{"compound": "Sn3Zr2S5Se5", "space_group": "P3m1", "system": "neutral missing Se atom (v(Se)) (site 1 of 5), 45 atoms/cell", "method": "rVV10", "computed largest gap near EF [eV]": 0.320, "computed energy gap between occupied and unoccupied states [eV]": 0.320}
{"compound": "sinoite (disilicon dinitride oxide)", "system": "Si-site Ru (Ru(Si)), 12.5% Ru-doped", "method": "sX-LDA", "computed largest gap near EF [eV]": 2.647, "computed energy gap between occupied and unoccupied states [eV]": 2.647}
{"compound": "Bi2SiO5", "space_group": "Cmc21", "method": "r2SCAN+D3(BJ)-ATM", "computed largest gap near EF [eV]": 3.322, "computed energy gap between occupied and unoccupied states [eV]": 3.322}
{"compound": "Al3AgAs2Se2", "space_group": "P-4m2", "method": "r2SCAN+D4", "computed largest gap near EF [eV]": 1.702, "computed energy gap between occupied and unoccupied states [eV]": 1.702}
{"compound": "Mg3Nb2O8", "space_group": "C2/m", "system": "S substituting for O (next to 1 Nb), 1 in 16", "method": "DSH", "computed largest gap near EF [eV]": 4.910, "computed energy gap between occupied and unoccupied states [eV]": 4.910}
{"compound": "HfS3", "space_group": "P21/m", "system": "Rh substituting for Hf, 1 in 8", "method": "DFT (LDA)", "remark": "doubtful: the moment doesn't fit the electron count, so bands are partly filled on this k-mesh", "computed largest gap near EF [eV]": 0.875, "computed energy gap between occupied and unoccupied states [eV]": 0.000, "lab value": "undoped HfS3 (ZrSe3 type, P21/m): optical gap = 2.8 eV (optical absorption)"}
{"compound": "AuNa3K2O4", "space_group": "C2/m", "system": "neutral missing K atom (v(K)), 30 atoms/cell", "method": "DFT-r2SCAN", "computed largest gap near EF [eV]": 2.243, "computed energy gap between occupied and unoccupied states [eV]": 0.000}
{"compound": "Hf4ZrSe8Te2", "system": "sheet", "method": "sX-LDA", "computed largest gap near EF [eV]": 0.206, "computed energy gap between occupied and unoccupied states [eV]": 0.206}
{"compound": "Ni2AgAsO6", "space_group": "R3", "method": "DFT-HSE06", "computed largest gap near EF [eV]": 1.643, "computed energy gap between occupied and unoccupied states [eV]": 1.643, "largest local magnetic moment (spin contribution) [μ_B]": 1.729}
{"compound": "Ga7P4As3", "space_group": "Cm", "method": "DFT-HSE06", "computed largest gap near EF [eV]": 2.005, "computed energy gap between occupied and unoccupied states [eV]": 2.005}
{"compound": "Pb4CaS5", "space_group": "I4/m", "method": "r2SCAN0", "computed largest gap near EF [eV]": 2.465, "computed energy gap between occupied and unoccupied states [eV]": 2.465}
{"compound": "CuBC4N4", "space_group": "P-43m", "system": "Cl substituting for Cu, 1 in 4", "method": "DFT-r2SCAN", "computed largest gap near EF [eV]": 2.352, "computed energy gap between occupied and unoccupied states [eV]": 2.352}
{"compound": "β-magnesium molybdate", "system": "Mo-site W (W(Mo)) (site 2 of 2), substituted fraction x = 1/4", "method": "TASK", "computed largest gap near EF [eV]": 4.781, "computed energy gap between occupied and unoccupied states [eV]": 4.781, "lab value": "MgMoO4 (C2/m): optical gap = 4.97 eV (the energy at which the edge's Urbach tails converge, from 100 to 500 K, by optical absorption, on a single crystal)"}
{"compound": "Hf3Al2Sr3O12", "space_group": "R3", "system": "neutral missing Al atom (v(Al)) (site 2 of 2), 40 atoms/cell", "method": "HISS", "computed largest gap near EF [eV]": 3.844, "computed energy gap between occupied and unoccupied states [eV]": 0.000, "net spin magnetisation per cell [μ_B]": 3, "largest local magnetic moment (spin contribution) [μ_B]": 0.641}
{"compound": "CdMg2TeO6", "space_group": "R3", "system": "neutral missing Cd atom (v(Cd)), 40 atoms/cell", "method": "DFT-r2SCAN", "computed largest gap near EF [eV]": 2.517, "computed energy gap between occupied and unoccupied states [eV]": 0.017}
{"compound": "SeS2 (selenium disulphide)", "space_group": "P1", "method": "evGW@r2SCAN", "computed largest gap near EF [eV]": 3.279, "computed energy gap between occupied and unoccupied states [eV]": 3.279}
{"compound": "MoMgF5", "space_group": "C2/c", "system": "neutral missing F atom (v(F)) (site 3 of 3), 28 atoms/cell", "method": "DD-r2SCANH", "remark": "not the ground state", "computed largest gap near EF [eV]": 4.940, "computed energy gap between occupied and unoccupied states [eV]": 4.940, "net spin magnetisation per cell [μ_B]": 13, "largest local magnetic moment (spin contribution) [μ_B]": 2.350}
{"compound": "CrMg3N4", "space_group": "Pmn2_1", "system": "N-site Si (Si(N)) (site 1 of 3), 12.5% Si-doped", "method": "DFT-HSE06", "computed largest gap near EF [eV]": 0.558, "computed energy gap between occupied and unoccupied states [eV]": 0.000}
{"compound": "perovskite potassium tantalum oxide", "system": "Ta-site Ge (Ge(Ta)), substituted fraction x = 1/7", "method": "MS0", "computed largest gap near EF [eV]": 2.906, "computed energy gap between occupied and unoccupied states [eV]": 0.000, "lab value": "KTaO3 (Pm-3m): band gap = 3.5 eV (n-type)"}
{"compound": "Al5In2As5Sb2", "space_group": "Cm", "method": "DFT-HSE06", "computed largest gap near EF [eV]": 1.171, "computed energy gap between occupied and unoccupied states [eV]": 1.171}
{"compound": "Pb8S5SeTe2", "space_group": "P2/m", "method": "HISS", "computed largest gap near EF [eV]": 0.767, "computed energy gap between occupied and unoccupied states [eV]": 0.767}
{"compound": "BaP2O4H4", "space_group": "Ccce", "system": "neutral interstitial H (H(i)), 44 atoms/cell", "method": "DD-RSH-CAM", "remark": "doubtful", "computed largest gap near EF [eV]": 4.085}
{"compound": "SnB2O3F2", "space_group": "P31m", "system": "Sn-site Li (Li(Sn)), substituted fraction x = 1/8", "method": "DFT-HSE06", "remark": "doubtful: the run may have ended in a false, metastable or unconverged electronic or spin state", "computed largest gap near EF [eV]": 5.715, "lab value": "undoped SnB2O3F2 (P31m): band gap = 5.1 eV (powder, UV-vis reflectance)"}
{"compound": "Zn6S4SeTe", "space_group": "Cm", "method": "DFT-HSE06", "computed largest gap near EF [eV]": 2.012, "computed energy gap between occupied and unoccupied states [eV]": 2.012}
{"compound": "Al3Sc4N7", "space_group": "Cm", "method": "vdW-DF-cx", "computed largest gap near EF [eV]": 0.531, "computed energy gap between occupied and unoccupied states [eV]": 0.531}
{"compound": "AlGa2AsSb2", "space_group": "Pm", "system": "neutral missing Ga atom (v(Ga)) (site 4 of 4), 24 atoms/cell", "method": "r2SCAN+rVV10", "computed largest gap near EF [eV]": 0.254, "computed energy gap between occupied and unoccupied states [eV]": 0.000}
{"compound": "rhombohedral sodium azide", "system": "N-site P (P(N)) (4-fold site), substituted fraction x = 1/39", "method": "DFT-HSE06", "computed largest gap near EF [eV]": 3.947, "computed energy gap between occupied and unoccupied states [eV]": 3.947}
{"compound": "Al3In4P3As4", "space_group": "Cm", "system": "Al-site Hg (Hg(Al)) (site 2 of 3), substituted fraction x = 1/9", "method": "DFT-HSE06", "computed largest gap near EF [eV]": 1.285, "computed energy gap between occupied and unoccupied states [eV]": 0.000}
{"compound": "Nb2BiCsO7", "space_group": "Pmc2_1", "system": "O-site S (S(O)) (site 4 of 4), 7.14% S-doped", "method": "TM", "computed largest gap near EF [eV]": 1.520, "computed energy gap between occupied and unoccupied states [eV]": 1.520}
{"compound": "TaLaBa2O6", "space_group": "R-3", "system": "La-site Zr (Zr(La)), substituted fraction x = 1/4", "method": "DD-RSH-CAM", "computed largest gap near EF [eV]": 5.175, "computed energy gap between occupied and unoccupied states [eV]": 0.000}
{"compound": "Zn3Cd3Se2Te4", "space_group": "P3m1", "method": "DFT-PBEsol", "computed largest gap near EF [eV]": 0.215, "computed energy gap between occupied and unoccupied states [eV]": 0.215}
{"compound": "VHfF6", "space_group": "Fm-3m", "system": "F-site Cl (Cl(F)), 4.17% Cl-doped", "method": "DFT-r2SCAN", "remark": "doubtful: the result may have an error that comes from the set-up or the analysis", "computed largest gap near EF [eV]": 1.879}